[PET-OMAD-S (machine-learned potential)] TaTiSi (P3m1): V/N = 16.3 Å³/atom
[rVV10] NbW7 (Im-3m): V/N = 16.6 Å³/atom
[SevenNet-0 (machine-learned potential)] rock-salt magnesium sulphide, uniaxial strain ε = +3% along [001]: V/N = 18.0 Å³/atom; vs measured: unstrained MgS (Fm-3m): volume = 17.61 Å³/atom (diffraction)
[DFT-PBEsol] Nb₂CIn MAX phase (P6₃/mmc): V/N = 15.5 Å³/atom
[DFT-PBE] Cs3KBr4 (Pm-3m): V/N = 47.9 Å³/atom
[DFT (LDA)] ZrCO4 (I41/amd): V/N = 9.1 Å³/atom
[DFT-PBEsol] RuCoSi₂ (P4/mmm): V/N = 11.4 Å³/atom
[DFT-PBEsol] rhombohedral sodium azide: V/N = 14.6 Å³/atom
[DFT-PBE] TiCuAl (I4mm): V/N = 14.7 Å³/atom
[PBEsol+D3(BJ)] Ga₃AlN₄ (I4̄2m): V/N = 11.1 Å³/atom
[DFT-PBEsol] TiRh3 (Pm-3m): V/N = 13.7 Å³/atom; vs measured: volume = 13.96 Å³/atom (diffraction)
[DFT-PBEsol] A15 V₃Ir: V/N = 13.2 Å³/atom; vs measured: volume = 13.70 Å³/atom (diffraction)
[DFT-PBEsol] hcp elemental tin (P6₃/mmc): V/N = 26.3 Å³/atom; vs measured: Sn (I41/amd): volume = 27.06 Å³/atom (298 K, diffraction)
[MEAM (force field)] fcc Ir (Fm-3m), at 8 GPa: V/N = 13.9 Å³/atom; vs measured: Ir (Fm-3m) at ambient pressure: volume = 14.15 Å³/atom (diffraction)
[optB88-vdW] GaAlN₂ (P4/mmm), uniaxial strain ε = -3% along [001]: V/N = 9.1 Å³/atom
[DFT (r2SCAN)] delta-tungsten monocarbide, (0001) plane strained biaxially by +1%: V/N = 10.6 Å³/atom; vs measured: unstrained WC (P-6m2): volume = 10.38 Å³/atom (diffraction)
[PET-OMAD-S (machine-learned potential)] KF (Fm-3m): V/N = 18.7 Å³/atom; vs measured: volume = 19.11 Å³/atom (diffraction)
[PET-OMAD-S (machine-learned potential)] Al₃PSb₂ (I4̄m2): V/N = 25.9 Å³/atom
[rev-vdW-DF2] half-Heusler lithium zinc phosphide, uniaxial strain ε = -0.5% along [001]: V/N = 15.7 Å³/atom; vs measured: unstrained LiZnP (F-43m): volume = 16.08 Å³/atom (diffraction)
[DFT-PBE] AlIn₃ (Pm3̄m): V/N = 24.9 Å³/atom
[PET-OMat-S (machine-learned potential)] shandite Ni₃Sn₂S₂, (0001) plane strained biaxially by +0.75%: V/N = 16.8 Å³/atom; vs measured: unstrained Ni3Sn2S2 (R-3m): volume = 16.19 Å³/atom (diffraction)
[optB88-vdW] calcium acetylide (I4/mmm), (100) plane strained biaxially by +1.6%: V/N = 16.1 Å³/atom; vs measured: unstrained CaC2 (P-1): volume = 16.32 Å³/atom (diffraction)
[DFT (r2SCAN)] L21 HfPd₂Al, P = 16 GPa: V/N = 15.1 Å³/atom
[revTPSS] zinc-blende beryllium sulphide (F4̄3m): V/N = 14.5 Å³/atom
[DFT (r2SCAN)] beta-cristobalite SiO2 (I-42d), -3% biaxial strain in the (001) plane: V/N = 14.3 Å³/atom; vs measured: unstrained SiO2 (P3221): volume = 12.58 Å³/atom (298 K, diffraction)
[DFT-PBE] rock-salt barium sulphide: V/N = 33.4 Å³/atom; vs measured: volume = 32.58 Å³/atom (diffraction)
[SCAN] GaAl2P2As (I-4m2): V/N = 21.1 Å³/atom
[PET-OMat-S (machine-learned potential)] spinel zinc indate (Fd3̄m): V/N = 13.2 Å³/atom
[rev-vdW-DF2] tungsten telluride (R3m): V/N = 25.8 Å³/atom
[PBE+D3(BJ)] rock-salt calcium sulphide (Fm3̄m): V/N = 22.3 Å³/atom; vs measured: volume = 23.03 Å³/atom (diffraction)
[DFT (r2SCAN)] hexagonal lanthanum oxysulphide, (0001) plane strained biaxially by +0.8%: V/N = 20.0 Å³/atom; vs measured: unstrained La2O2S (P-3m1): volume = 19.70 Å³/atom (diffraction)
[DFT (r2SCAN)] fluorite-type AuGa₂: V/N = 19.0 Å³/atom; vs measured: volume = 18.57 Å³/atom (diffraction)